First-principles data

Task: estimate the GGA-PBEsol result for ordered Sn<sub>0.25</sub>Si<sub>0.25</sub>Ge<sub>0.5</sub> (I-42d) (remark: without LO-TO splitting).
Answer: highest phonon wavenumber at q = 0 (without LO–TO splitting) 390 1/cm

Q: What does PET-OMat-S (machine-learned potential) give for PbFe2SnO6 (Fm-3m)?
A: The lowest zone-center optical phonon frequency (negative if imaginary) is -198.4 1/cm.

Task: estimate the GGA-PBEsol result for W<sub>2</sub>CrAlN<sub>2</sub> (P4mm) (-1.5% biaxial strain in the (001) plane).
Answer: DOS within ~0.2 eV of E<sub>F</sub> 0.555 states/eV per atom, strain-induced change in total energy 6.153 meV per atom and average in-plane stress (tensile positive) -5.646 GPa

Task: estimate the GGA-PBE result for HfMn<sub>6</sub>Sn<sub>6</sub> (P6/mmm) (spins alternating (0001) planes).
Answer: V/N 17.5 Å^3/atom

Task: estimate the B3PW91 result for KNbS3 (R3m).
Answer: calculated E<sub>g</sub> 1.22 eV

Task: estimate the GGA-PBEsol result for Pb<sub>3</sub>HfTi<sub>2</sub>O<sub>9</sub> (Cmmm) (at 2 GPa).
Answer: V/N 12.6 Å^3/atom

Q: What does r²SCAN give for Ca2TiRuO6 (P4/mmm) (on the lattice of Sr2TiRuO6)?
A: The magnetic moment is 0.20 Bohr magnetons per atom.

Task: estimate the GGA-PBEsol result for vacancy-ordered double perovskite Cs<sub>2</sub>TiCl<sub>6</sub> (at 1.5 GPa) (remark: without LO-TO splitting).
Answer: highest phonon wavenumber at q = 0 (without LO–TO splitting) 332 1/cm

Q: What does GGA-PBEsol give for Pd (Fm-3m)?
A: The C<sub>44</sub> is 76.61 GPa.
As measured, it has a C44 of 71.6 GPa (fcc).

Task: estimate the GGA-PBE result for ordered Na<sub>0.5</sub>Li<sub>0.5</sub>AlO<sub>2</sub> (Pc) (-2% biaxial strain in the (100) plane).
Answer: longest Al bond length in the first coordination shell 1.797 Å and ε<sub>⊥</sub> (normal to the (100) plane) 1.301 %

Task: estimate the PET-OMat-S (machine-learned potential) result for InGa<sub>2</sub>Sb<sub>3</sub> (P3m1).
Answer: C<sub>44</sub> 20.07 GPa, ν<sub>H</sub> 0.266, empirical-model Hv 3.299 GPa, polycrystalline longitudinal sound velocity 3.591 km/s, polycrystalline transverse sound velocity 2.027 km/s and Θ<sub>D</sub> (elastic) 210.9 K

Q: What does TPSS give for MnCo2Ni (Pmma)?
A: The magnetic moment is 1.69 Bohr magnetons per atom.

Task: estimate the GGA-PBEsol result for Ca3Mn2O7 (Cmc21).
Answer: largest local spin magnetic moment μ<sub>spin</sub> 2.629 μ_B

Q: What does GGA-PBEsol give for LaInGa (P-6m2)?
A: The DOS within ~0.2 eV of E<sub>F</sub> is 0.553 states/eV per atom and the Fermi-surface average of v<sub>F</sub> is 4.984 10⁵ m/s.

Task: estimate the MACE-MPA-0 (machine-learned potential) result for MnFe<sub>3</sub> (P4/mmm).
Answer: lowest zone-center optical phonon frequency (negative if imaginary) 151.4 1/cm

Q: What does LDA give for ordered Ba<sub>0.5</sub>Sr<sub>0.5</sub>O (R-3m) (+0.75% shear strain between [0001] and [11-20])?
A: The average nearest-neighbor distance is 2.603 Å, the shortest O–neighbor distance in the first coordination shell is 2.573 Å and the longest O bond length in the first coordination shell is 2.712 Å.

Q: What does PBEsol+U give for LuTiAl2O6 (P4/mmm)?
A: The magnetic moment is 0.10 Bohr magnetons per atom.

Q: What does GGA-PBEsol give for cubic PbZrO<sub>3</sub> (started as Pmmm)?
A: The V/N is 14.2 Å^3/atom.
Measurements on PbZrO3 (Pbam) find a volume of 14.27 Å³/atom (100 K, diffraction).

Task: estimate the SevenNet-0 (machine-learned potential) result for Bi2RuFeO6 (R3).
Answer: V/N 13.2 Å^3/atom

Q: What does SCAN give for MnS (P6<sub>3</sub>/mmc) (-2.4% uniaxial strain along [11-20])?
A: The magnetic moment is 0.00 Bohr magnetons per atom.

Task: estimate the GW (G0W0 from PBE) result for ordered Ge<sub>0.125</sub>Si<sub>0.875</sub> (P-43m).
Answer: calculated minimum direct band gap 0.866 eV

Task: estimate the LDA result for CdIn<sub>2</sub>Se<sub>2</sub>Te<sub>2</sub> (C2) (+3% uniaxial strain along [100], other dimensions held).
Answer: harmonic average of the effective mass of holes over crystal directions 0.153 m_0, strain-induced change in total energy 5.758 meV per atom and σ (uniaxial, tension positive) 2.004 GPa

Q: What does GGA-PBE give for ordered Nb<sub>0.5</sub>Ta<sub>0.5</sub>Si (Pmm2) (-3% uniaxial strain along [001])?
A: The V/N is 15.9 Å^3/atom.

Task: estimate the rev-vdW-DF2 result for FeSe (P4/nmm) (remark: not the ground state; doubtful).
Answer: V/N 18.2 Å^3/atom
As measured, it has a volume of 19.65 Å³/atom (293 K, diffraction).

Q: What does r²SCAN give for KSrNbBiO<sub>6</sub> (F-43m)?
A: The a-axis lattice constant is 8.348 Å, the ρ is 5.989 g/cm3 and the average nearest-neighbor distance is 2.194 Å.

Q: What does GGA-PBEsol give for TiWTe<sub>8</sub> (P422)?
A: The lowest zone-center optical phonon frequency (negative if imaginary) is -34.99 1/cm.

Task: estimate the GGA-PBE result for PdCo<sub>2</sub>Si<sub>6</sub> (Immm).
Answer: formation energy from the elements -0.32 eV per atom

Task: estimate the CHGNet 0.3.0 (machine-learned potential) result for hcp La (started as hcp).
Answer: V/N 37.7 Å^3/atom
In the lab, La (Fm-3m) shows a volume of 37.13 Å³/atom (diffraction).

Q: What does GGA-PBEsol give for LuNbO<sub>4</sub> (P2<sub>1</sub>)?
A: The ρ is 7.981 g/cm3, the average nearest-neighbor distance is 2.013 Å, the a-axis lattice constant is 5.114 Å, the b-axis length is 5.149 Å, the cell length c is 5.309 Å and the conventional unit cell angle β is 98.85 °.

Q: What does GGA-PBEsol give for Sr<sub>2</sub>BiTaO<sub>6</sub> (Pmm2)?
A: The a-axis lattice constant is 3.969 Å, the b-axis length is 7.798 Å, the cell length c is 5.382 Å, the ρ is 6.591 g/cm3, the average nearest-neighbor distance is 2.089 Å and the shortest Sr–neighbor distance in the first coordination shell is 2.372 Å.

Task: estimate the PBE0@PBE result for YLuSi<sub>2</sub>O<sub>7</sub> (C2).
Answer: calculated E<sub>g</sub> 7.60 eV

Task: estimate the LAK result for ordered BaTiSe<sub>1.5</sub>Te<sub>1.5</sub> (P-6m2) (at 2 GPa) (remark: doubtful).
Answer: DOS within ~0.2 eV of E<sub>F</sub> 0.376 states/eV per atom